Simulation summary

r²SCAN+rVV10 run on C₅H₅N₅O in P2₁/c finished: V/N = 9.1 Å³/atom [lab value: volume = 8.75 Å³/atom (120 K, diffraction)]
r2SCAN meta-GGA run on V₄W₃Ru₂ in P3̄m1 finished: V/N = 14.1 Å³/atom
r²SCAN+rVV10 run on C8H8N2O4 in P-1 finished: V/N = 9.0 Å³/atom [lab value: volume = 9.86 Å³/atom (298 K, diffraction)]
r2SCAN meta-GGA run on Ta₃RhIr₂ in P4/mmm finished: V/N = 15.8 Å³/atom